Gd2Si2O7 (P21/c) | BEEF-vdW (remark: the magnetic order is undecided) | total magnetic moment per atom 0.00 Bohr magnetons per atom
AlZr7N8 (Fm-3m), neutral N vacancy, N-rich | r2SCAN | energy of formation 3.47 eV
Dy₂Rh₃Si (dysprosium rhodium silicide) (No. 166) | r2SCAN | calculated density 10.75 g/cm3 | formation energy with respect to competing phases 7 meV atom⁻¹ | electronic density of states at the Fermi level N(EF) 0.48 per eV per atom
Y₃Ni₁₃B₂ (yttrium nickel boride) (No. 191) | r2SCAN | theoretical bandgap 0.00 eV
BiMg₂O₄ (bismuth magnesium oxide) (No. 17), carriers: electrons | HSE06 with spin-orbit coupling where it matters, over all directions | CBM effective mass 0.96 m0
ferroelectric lithium metaniobate (No. 161), neutral missing oxygen atom (VO), O-rich limit | r2SCAN | energy of formation 6.32 eV
Mo-Zn compound MoZn₅ (No. 65), (0 1 0) surface plane | r2SCAN | specific surface energy 1.37 J/m2
As₂Te₂S (No. 14) | the study of doping limits (r2SCAN+rVV10, against HSE06's band edges) | EF − EV at the p-type doping limit 0.00 eV | upper limit of the Fermi level under n-type doping, measured down from the CBM 0.22 eV | min(n-type doping limit below CBM, p-type doping limit above VBM) 0.00 eV
La-In compound La₉In₄ (No. 87), (3 1 0) surface plane | r2SCAN | specific surface energy 0.86 J/m2
Sc₅Se₄ (scandium selenide) (No. 87), (2 1 0) surface plane | r2SCAN | work function Φ 2.96 eV
oxalonitrile (C₂N₂) (No. 205) | r2SCAN+rVV10 | splitting between the lowest and next conduction bands at the conduction band minimum 0.00 eV | minimum energy spacing between the highest and second-highest valence bands near the band edge 0.00 eV | effective hole mass mh* along the direction of smallest mass 5.26 m0 | hole effective mass in the heaviest direction 5.26 m0 | depth of the highest opposite-spin valence state below the valence band maximum 0.00 eV | energy separation between the highest and second-highest valence bands at the VBM k-point 0.00 eV
Co10GaB3 (Fm-3m) | r2SCAN | ΔHf -0.09 eV atom⁻¹
KV₃O₇ (potassium vanadium oxide) (No. 12) | r2SCAN | average volume per atom 12.9 A^3/atom
MgVSi₂O₆ (No. 15), helium interstitial defect (Heᵢ) | BEEF-vdW | change in total cell magnetisation on addition of one helium atom 0.00 μB
bilayer Ruddlesden-Popper Sr₃Mo₂O₇ | PBEsol | G 70 GPa | elastic modulus (E) 185 GPa
Bi2Sn3Te6 (R-3m) | HSE06 with spin-orbit coupling | HSE06 band gap including spin–orbit coupling 0.00 eV | E_inv (HSE06, negative for inverted bands) 0.01 eV
Fe-Ir compound Fe₃Ir (No. 225), (3 3 1) surface plane | r2SCAN | specific surface energy 2.62 J/m2
Tl₂MgSnSe₄ (thallium magnesium tin selenide) (No. 121) | r2SCAN+rVV10 | K0 31 GPa
Ta₂V₂C₃ (tantalum vanadium carbide) (No. 12) | r2SCAN | calculated density 10.51 g/cm3 | formation energy with respect to competing phases 2 meV atom⁻¹ | E_coh per atom 7.55 eV atom⁻¹ | electronic density of states at the Fermi level N(EF) 0.50 per eV per atom
Sr3Ga2O6 (R3) | HSEsol | average volume per atom 15.9 A^3/atom
Rb₂₄La₇MoSb₁₆O₄₈ (No. 164) | HSE06 | theoretical bandgap 2.42 eV
Ba2AgInO4 (P4/mmm), (110) surface | r2SCAN | ionization potential 5.10 eV
ScZr₄N₅ (scandium zirconium nitride) (No. 87), (0 0 1) surface plane | RPBE (remark: on (001), with the saddle 0.08 eV below the gas) | RPBE activation energy for H₂O dissociation from the gas phase 0.00 eV
ScSbS₃ (No. 62) | G₀W₀@r2SCAN (with r2SCAN's spin-orbit coupling added) | theoretical offset of the smallest direct gap above the band gap in G0W0 with SOC 0.10 eV
LaSb₃O₉ (No. 63) | r2SCAN | average volume per atom 13.2 A^3/atom [lab value: LaSb3O9 (P21/m): volume = 13.25 Å³/atom (293 K, diffraction)]
Fe-Ir compound Fe₁₃Ir₃ (No. 123) | r2SCAN | average volume per atom 12.5 A^3/atom
Mg₈Hg₃RuS₁₂ (magnesium mercury ruthenium sulfide) (No. 1) | HSE06 | theoretical direct band gap 1.95 eV
Pd3Ge2 (Cmcm) | r2SCAN | total magnetic moment per atom 0.00 Bohr magnetons per atom
BaRhAs (barium rhodium arsenide) (No. 194) | r2SCAN+rVV10 | ΔHf -0.89 eV atom⁻¹
Ho₃CoO₆ (holmium cobalt oxide) (No. 36) | r2SCAN+rVV10 (remark: 4f moments left out; the magnetic order is undecided) | total magnetic moment per atom 0.40 Bohr magnetons per atom
L12 Pd₃Sn(1 1 0) surface (No. 221) | PBEsol | specific surface energy 1.69 J/m2
Sr2AlNbO6 (Fm-3m), (100) surface | HSE06, as a correction to r2SCAN (remark: from the mean of two faces 2.1 eV apart; about 1.5 eV more on a face of like energy) | electron affinity (EA) from the HSE06 hybrid functional 1.29 eV | ionisation energy (IE) of the most stable crystal face calculated with HSE06 5.91 eV